A nanosheet of HgBr₂ was studied in DFT (r2SCAN), where its me* equals 0.56 m_0.

Within DFT-PBE, Ru₂MoGe₂Si₄ (Cm, monoclinic) is found to have a ⟨dNN⟩ (Ru site, 10-fold coordination) of 2.674 Å.

rutile HfO₂ was studied in DFT-PBEsol (remark: doubtful: it includes the strain energy of another functional's geometry), where its E_f equals -3.6 eV per atom. When HfO2 (monoclinic, P21/c) is measured, the formation enthalpy is -1144.7 kJ/mol (298 K).

Within DFT-PBEsol, Mn2GaAlGe2 (P4mm) (-2.4% biaxial strain in the (110) plane) (remark: doubtful) is found to have an E(ε) − E(0) of 15.85 meV/atom.

Within MS2, Cs2PtC2 (P-3m1) is found to have an E_f of 0.0 eV per atom.

Within DFT (r2SCAN), In₂AsBi (P-4m2, tetragonal) is found to have an atomic volume of 26 Å3/atom.

AuAg (P-6m2, hexagonal) was studied in DFT-PBE, where its atomic volume equals 18 Å3/atom.

Within revPBE, pyrite IrO₂ is found to have a density of electronic states g(E) within roughly 0.4 eV on either side of the Fermi level of 0.606 states/eV per atom, a G_VRH of 141.8 GPa, a Hill Young's modulus EH of 365.9 GPa, an elastic constant C11 of 452.8 GPa, an elastic constant C12 of 209.7 GPa and an elastic constant C44 of 157.2 GPa.

ordered Si₀.₅Ge₀.₅ (P3m1, trigonal) was studied in DFT-PBEsol, where its atomic volume equals 21 Å3/atom.

LiMnAu₂ (Fm-3m, cubic) (at p = 2 GPa) was studied in LAK, where its density of electronic states g(E) within roughly 0.2 eV on either side of the Fermi level equals 0.356 states/eV per atom, its mean Fermi velocity ⟨vF⟩ equals 9.444 10⁵ m/s, its spin polarization near the Fermi level equals -25.60 % and its max. atomic spin moment ms equals 4.263 Bohr magnetons.

Within PBE+U, Na₃LiCr₂O₆ (C2/m, monoclinic) is found to have a max. atomic spin moment ms of 2.150 Bohr magnetons.

Within PBEsol+D3(BJ), trigonal Te (P3₁21, trigonal) ((0001)-plane biaxial strain: +1%) (remark: without LO-TO splitting) is found to have a highest Γ-point phonon frequency of 131 cm⁻¹. Experimentally, unstrained Te (P3221) has a highest zone-centre phonon of 142 cm⁻¹ (Raman).

ZrNbS₃Te (P3m1, trigonal) (lattice fixed to that of ZrReS₃Te) was studied in SCAN, where its density of electronic states g(E) within roughly 0.2 eV on either side of the Fermi level equals 0.773 states/eV per atom.

Within DFT-PBE, Cd₅ZnSSe₅ (Pm, monoclinic) (+3.6% [010] uniaxial strain) is found to have a unit cell dimension a of 7.325 Å, a b lattice parameter of 4.436 Å, a unit cell dimension c of 10.47 Å, a D_calc of 5.146 g/cm3, a mean nearest-neighbor separation of 2.599 Å and a minimum distance from Zn to its nearest neighbors of 2.482 Å.

GaN (P6₃/mmc, hexagonal) was studied in GW (G₀W₀@PBE), where its calculated min. direct gap equals 2.669 eV. In the lab, GaN (hexagonal, P63mc) shows a band gap of 3.4 eV.

Ca₂AsBr (P3m1, trigonal) (lattice fixed to that of Cd₂AsBr) was studied in DFT-PBEsol, where its mean nearest-neighbor separation equals 2.647 Å and its average first-shell bond length around the Ca site equals 2.696 Å.

ordered Mg₀.₆₂₅Cd₀.₃₇₅S (P-4, tetragonal) (+1% [100] uniaxial strain) was studied in GLLB-SC, where its calculated band gap equals 4.5 eV.

Within SevenNet-0 (machine-learned potential), Ti₂Co₂GeSi (Pmn2₁, orthorhombic) is found to have an atomic volume of 13 Å3/atom.

Within DFT-PBEsol, Ba₃B₂As₄ (P2₁2₁2₁, orthorhombic) ((010) in-plane biaxial strain of +2%, no out-of-plane cell relaxation) (remark: doubtful) is found to have an E(ε) − E(0) of 4.536 meV/atom.

MoRu (P-6m2, hexagonal) was studied in DFT-PBEsol, where its unit cell dimension a equals 2.738 Å, its unit cell dimension c equals 4.399 Å, its D_calc equals 11.46 g/cm3 and its mean nearest-neighbor separation equals 2.709 Å.

Within DFT-PBEsol, Hf2TiNbN4 (R3m) (+2% biaxial strain in the (0001) plane) is found to have a density of electronic states g(E) within roughly 0.2 eV on either side of the Fermi level of 0.404 states/eV per atom and an avg. in-plane stress (+ = tension) of 8.288 GPa.

cubic BaZrO3 (Pm-3m) (on the lattice of SrZrO3) was studied in DFT-PBE, where its bulk modulus B equals 179 GPa.

Within DFT-PBEsol, TiSiO4 (Pmn21) is found to have an atomic volume of 9 Å3/atom.

TiVGe4 (F222) was studied in DFT (r2SCAN), where its longest V bond length in the first coordination shell equals 2.842 Å.